Simulation summary

We ran CHGNet 0.3.0+D3(BJ) (machine-learned potential) on tetragonal bismuth oxychloride and found that its V/N is 18 A^3/atom. When it is measured, the volume is 18.59 Å³/atom (diffraction).
When PbCs2GeBr6 (P4/mmm, no. 123) is calculated with DFT (PBE), the V/N is 40 A^3/atom.
When Ga2Si2O7 (C2/c, no. 15) is calculated with MACE-MPA-0 (machine-learned potential), the V/N is 11 A^3/atom.
We ran DFT (PBE) on marcasite iron disulfide (+3% biaxial strain parallel to (001)) and found that its V/N is 14 A^3/atom. In the lab, unstrained FeS2 (Pnnm) shows a volume of 13.61 Å³/atom (diffraction).
When Al2LuLaO6 (I-42m, no. 121) (-1.2% biaxial strain parallel to (100)) is calculated with PET-OMat-S (machine-learned potential), the V/N is 10 A^3/atom.
When diamond cubic silicon is calculated with DFT (r2SCAN), the V/N is 20 A^3/atom. In the lab, it shows a volume of 20.02 Å³/atom (300 K, diffraction).
We ran DFT (PBE) on FePtPdNi (Pmmm) (+2% uniaxial strain along [010]) and found that its V/N is 14 A^3/atom.
We ran DFT (r2SCAN) on TiHfSr2O6 (Pmm2, no. 25) and found that its V/N is 13 A^3/atom.
We ran DFT (r2SCAN) on Ni2CoRuSi8 (Cmmm, no. 65) (+2.25% biaxial strain parallel to (001)) and found that its V/N is 14 A^3/atom.
We ran PET-OMat-S (machine-learned potential) on Cr3Ga (Pm-3n) and found that its V/N is 12 A^3/atom. In the lab, it shows a volume of 12.58 Å³/atom (diffraction).
When NbTa3S10 (P4mm, no. 99) (under an applied pressure of 4 GPa) is calculated with DFT (PBE), the V/N is 32 A^3/atom.
We ran DFT (PBE) on Ge3C (P3m1, no. 156) (+0.8% biaxial strain parallel to (0001)) and found that its V/N is 18 A^3/atom.
We ran DFT (PBEsol) on cubic SrTiO3 (Pm-3m) (-2% uniaxial strain along [001]) and found that its V/N is 12 A^3/atom. When unstrained SrTiO3 (Pm-3m) is measured, the volume is 11.91 Å³/atom (diffraction).
We ran DFT (PBEsol) on TaTiSi4 (F222, no. 22) and found that its V/N is 14 A^3/atom.
When CsCl-type rhodium aluminide (under an applied pressure of 10 GPa) is calculated with PET-MAD-S 1.6 (machine-learned potential), the V/N is 13 A^3/atom.
We ran PBE+U on FeBaF4 (Cmc2_1, no. 36) and found that its V/N is 16 A^3/atom. In the lab, it shows a volume of 15.33 Å³/atom (diffraction).